DFT results

With GGA-PBEsol, we obtain for CoTaV (Ima2) an energy of formation of -0.16 eV per atom.

Calculations on the (001) surface of Co4AgSe8 (F-43m) (5.0 Å film) with GGA-PBEsol yield a density of states within about 0.2 eV of the Fermi level of 0.944 states/eV per atom.

With HSE, we obtain for the Mg4ScZn5 (110) surface (P4/mmm) (9.2 Å thick film) a density of states within about 0.2 eV of the Fermi level of 0.342 states/eV per atom.

With MGGAC, we obtain for the (010) surface of TaSn2 (Fddd) (9.8 Å film) a density of states within about 0.2 eV of the Fermi level of 0.552 states/eV per atom.

Calculations on a neutral oxygen vacancy defect (site 2 of 2) in alpha-boron oxide (P3121) (boron-rich, 45 atoms/cell) with SevenNet-l3i5 (machine-learned potential) yield a defect formation energy of 1.55 eV.

Calculations on AlGaIr2O8 (Imm2) with r²SCAN yield a density of states within about 0.4 eV of the Fermi level of 0.325 states/eV per atom and an energy of mixing from IrGaO4 and IrAlO4 in the I41md structure of 2.286 meV/atom.

Calculations on NbO6Sr2V (C2/m) with GGA-PBEsol yield a density of states within about 0.4 eV of the Fermi level of 0.343 states/eV per atom, a spin polarisation near the Fermi level of 39.60 % and a largest spin moment on one atom of 0.742 μB.

Calculations on neutral antisite mercury on the zinc sublattice (site 1 of 4) in HgMgS6Zn4 (P3m1) (36-site supercell, all Δμ = 0 relative to the elemental phases) with HSE (remark: doubtful: it includes the strain energy of another functional's geometry) yield a defect formation energy of 1.54 eV.

With r²SCAN+D3(BJ), we obtain for a neutral sulfur vacancy defect (site 1 of 4) in Nb2S8TaW (Imm2) (supercell of 24 atoms) a mean outward shift of the defect site's first shell of neighbours of 0.108 Å and a largest shift of a host atom of 0.387 Å.

Calculations on AgCuHPS4 (P1) with r²SCAN yield an elastic Debye temperature of 278.9 K.

With GGA-PBEsol, we obtain for a neutral silicon vacancy defect in IrMoSi (Pnma) (24-site supercell, all Δμ = 0 relative to the elemental phases) a defect formation energy of 3.35 eV.

Calculations on a neutral osmium vacancy defect in Cs2OsCl6 (caesium hexachloroosmate) (Fm-3m) (36-site supercell, all Δμ = 0 relative to the elemental phases) with r²SCAN yield a defect formation energy of 4.87 eV.

Calculations on copper on the titanium site in A15 IrTi3 (Pm-3n) (1/24 substitution) with HSE yield a substitution energy of 0.52 eV.

With DD-r²SCANH, we obtain for a neutral chlorine vacancy defect (1-fold site) in Cl5Cs2In (I4mm) (supercell of 32 atoms) (remark: doubtful) a computed widest gap near the Fermi level of 3.539 eV.

Calculations on Cl6CsLiTe (P312) with BLYP+D3(BJ) (remark: doubtful) yield a hole mass (harmonic mean over directions) of 5.573 m_e.

Calculations on the (110) surface of Zr4NO (I41md) (10.7 Å film) with vdW-DF3-opt2 yield a density of states within about 0.2 eV of the Fermi level of 1.013 states/eV per atom.

With EAM (force field), we obtain for CuAuAg7 (P312) a shear modulus (Hill average) of 34.65 GPa, a Young's modulus (Hill average) of 94.25 GPa, a highest zone-centre vibration of the computed cell of 167.0 cm⁻¹, an energy of mixing from Au2Ag7 and Cu2Ag7 in the P-31m structure of -8.759 meV/atom, a Poisson's ratio (Hill average) of 0.360 and a longitudinal speed of sound in a polycrystal of 3.736 km/s.

Calculations on Mo2Ru3Ni (P-6m2) with GGA-PBEsol yield a volume of 13.6 Å³ per atom.

With LDA, we obtain for the (100) facet of YbNi2B2C (ytterbium nickel borocarbide) (I4/mmm) (6.9 Å thick film) (remark: 4f levels left out) a computed band gap of 0.00 eV. When bulk YbNi2B2C (I4/mmm) is measured, the band gap is 0 eV (a metal, no gap).

With r²SCAN, we obtain for In5GaAl4P6Sb4 (Cm) a density of 4.462 g/cm³, a mean distance to the nearest neighbour of 2.525 Å, a lattice constant a of 34.69 Å, a lattice constant b of 4.222 Å, a lattice constant c of 7.261 Å and a β of the conventional cell of 94.12 °.

With HSE, we obtain for the Al2NiPt (110) surface (Fm-3m) (4.2 Å thick film) a work function of 4.88 eV.

With GGA-PBEsol, we obtain for CoMo2Rh5 (Amm2) a density of 11.85 g/cm³, a mean distance to the nearest neighbour of 2.627 Å, a lattice constant a of 4.276 Å, a lattice constant b of 5.381 Å, a lattice constant c of 9.323 Å and a mean distance from Co to its 12 nearest neighbours of 2.656 Å.

With r²SCAN, we obtain for a neutral Ca interstitial in Ca4Sn3GeN8 (R-3m) (32-atom cell, from the pure elements) (remark: doubtful) a defect formation energy of 5.51 eV.

With LDA, we obtain for the Ga2MnPd (110) surface (P4/mmm) (5.9 Å thick film) (remark: doubtful: it includes the strain energy of another functional's geometry) a surface energy of 1.79 J/m².

Calculations on chlorine on the oxygen site (site 2 of 4) in pseudolyonsite (copper(II) orthovanadate) (1/16 substitution) with r²SCAN (remark: not the ground state) yield a lattice constant a of 6.283 Å, a lattice constant b of 8.064 Å, a lattice constant c of 6.700 Å, a mean distance from the doped site to its 3 nearest neighbours of 2.302 Å and a change in volume per atom of 6.549 %.

With GGA-PBEsol, we obtain for the AsAuCa (11-20) surface (P63mc) (6.6 Å thick film) an ionization potential of 4.54 eV.

With GGA-PBEsol, we obtain for Al3V4 (I4/mmm) a bulk modulus of 150 GPa.

Calculations on the IrRh (010) surface (Pmmn) (11.4 Å thick film) with LDA yield a work function of 5.49 eV.

Calculations on a neutral cobalt vacancy defect (next to 6 Co, 4 Pt and 2 Rh) in Co5Pt2Rh (I4/mmm) (32-site supercell, all Δμ = 0 relative to the elemental phases) with r²SCAN (remark: doubtful: it includes the strain energy of another functional's geometry) yield a defect formation energy of 1.34 eV.

With r²SCAN, we obtain for MgRh2PtB (P4/mmm) a lattice constant a of 4.093 Å and a lattice constant c of 4.108 Å.

Calculations on the MnP-type vanadium monosulfide (010) surface (9.5 Å thick film) with r²SCAN yield a density of states within about 0.2 eV of the Fermi level of 0.847 states/eV per atom.

Calculations on the NbPd8Ti2 (100) surface (C2/m) (13.2 Å thick film) with r²SCAN+rVV10 (remark: doubtful: it includes the strain energy of another functional's geometry) yield a surface energy of 2.41 J/m².